First-principles data

Compound, Space group, measured, Functional, Remark, Computed band gap [eV]
chalcopyrite CuBSe2, I-42d, -, rev-vdW-DF2, -, 1.46
quadruple perovskite TmCu3Mn4O12, -, -, r2SCAN meta-GGA, 4f levels left out, 0.00
ZnAlSbTe, R3m, -, evGW0, -, 2.38
LaNdSe3, Pnma, -, HSE06 hybrid DFT, 4f levels left out, 1.20
NaZn2GaSe4, I-42m, -, HSE06 hybrid DFT, -, 2.38
Zn2GaO2N, P6_3mc, -, an optimally tuned hybrid with spin-orbit coupling, -, 2.95
Ba6ZrO8, Fm-3m, -, an optimally tuned hybrid with spin-orbit coupling, -, 4.77
Bi3Te, Pmmm, "Bi3Te (phase not stated): band gap 0 eV (a metal, no gap)", DFT-LDA, -, 0.00
Mg3Si9B36C, R3m, -, r2SCAN meta-GGA, -, 1.71
NaGdTiO4, Pbcm, -, r2SCAN+U, -, 3.22
C4N4Te, P212121, -, HSE06 with spin-orbit coupling, -, 2.65
Ru3ZnSi2, P4/mmm, -, r2SCAN meta-GGA, -, 0.00
jimboite (manganese orthoborate), -, -, r2SCAN+U, -, 3.22
delafossite AuAlO2, R-3m, -, HSE06 hybrid DFT, -, 1.83
ZnBe3Se4, P-43m, -, DD-r2SCANH with spin-orbit coupling, -, 3.93
chalcopyrite lithium gallium telluride, I-42d, band gap 2.31 eV (chalcopyrite), HSE06 with spin-orbit coupling, -, 2.22
Cu2MgGeSe4, Pmn2_1, -, r2SCAN meta-GGA, -, 0.57
A15 Nb3Bi, -, "band gap 0 eV (A15, a metal, no gap)", r2SCAN+rVV10, -, 0.00
MgHgSe2, I-42d, -, r2SCAN meta-GGA, -, 1.20
HgVO3, P-1, -, r2SCAN+rVV10, -, 2.06
Ba3Lu2O6, I4/mmm, -, DD-r2SCANH with spin-orbit coupling, -, 4.83
sulvanite-type copper tantalum selenide, P-43m, "band gap 2.36 eV (powder, optical measurement)", DD-r2SCANH with spin-orbit coupling, -, 2.60
SrCaSn, Pnma, -, HSE06 hybrid DFT, -, 0.65
Gd3YV4O16, C222, -, r2SCAN meta-GGA, -, 3.35